Computed values

Cu6GaSn [Pmm2]
functional: r²SCAN
remark: doubtful: the k-mesh, or the interpolation on it, may be too coarse
mean density of states in a window of roughly ±0.2 eV centred on EF: 0.269 states/eV per atom

WSSe [P-3m1], +1.5% strain applied along the [11-20] axis
functional: PBE+D3(BJ)
remark: without LO-TO splitting
ω_max(Γ): 418 1/cm
experiment: WSSe (Janus 2H-type monolayer, P3m1): highest zone-centre phonon = 423 cm⁻¹ (monolayer, 10 K, Raman)